Simulation summary

DFT (r2SCAN) predicts that K3MnSe4 [I-43m] has an atomic volume of 31.0 Å³/atom.
r2SCAN+rVV10 gives Bi2 Ca2 Cl5 Te1 [P-3m1, No. 164] an atomic volume of 30.2 Å³/atom.
DFT (r2SCAN) gives Ba7 In2 Ni1 [Imm2, No. 44] an atomic volume of 51.1 Å³/atom.
DFT (r2SCAN) predicts that Mn1 Ni1 S2 [P3m1, No. 156] has an atomic volume of 16.5 Å³/atom.
r2SCAN+U gives CaFe3O(PO4)3 [P21/m] an atomic volume of 12.0 Å³/atom. Experimentally, it has a volume of 11.91 Å³/atom (293 K, diffraction).
DFT (r2SCAN) predicts that As1 Li1 Mn1 [C2, No. 5] has an atomic volume of 18.2 Å³/atom. Experimentally, As1 Li1 Mn1 (P4/nmm) has a volume of 18.72 Å³/atom (diffraction).
DFT (PBE) gives Ru2 Si2 Y1 [I4/mmm, No. 139] an atomic volume of 16.8 Å³/atom.
DFT (r2SCAN) gives As1 Hf1 Mo1 [Pnma, No. 62] an atomic volume of 16.9 Å³/atom.
DFT (r2SCAN) gives Al6 Ni3 Si1 [R-3m, No. 166] an atomic volume of 14.1 Å³/atom.
r2SCAN+U predicts that Mn1 O7 Rb2 V2 [P4$_2$/mnm, No. 136] has an atomic volume of 18.2 Å³/atom.
HSEsol predicts that AgBe2BSe4 [I-42m] has an atomic volume of 17.7 Å³/atom.
DFT (r2SCAN) gives Cs1 F7 Mo2 [P4/mmm, No. 123] an atomic volume of 18.2 Å³/atom.